Simulation summary

sodium metaniobate (Fd3̄m) by DFT-r2SCAN → magnetic moment per atom 0.00 μ_B/atom
Ba4Sb2O (I4mm) by r2SCAN+rVV10 → mean atomic volume 36.0 Å^3/atom [experiment: Ba4Sb2O (I4/mmm): volume 33.55 Å³/atom (diffraction)]
tungstia (P6mm) by DFT-r2SCAN → mean atomic volume 15.2 Å^3/atom [experiment: WO3 (P21/c): volume 13.24 Å³/atom (diffraction)]
intermetallic Pd₂Be₁₁ (R3m) by DFT-r2SCAN → magnetic moment per atom 0.00 μ_B/atom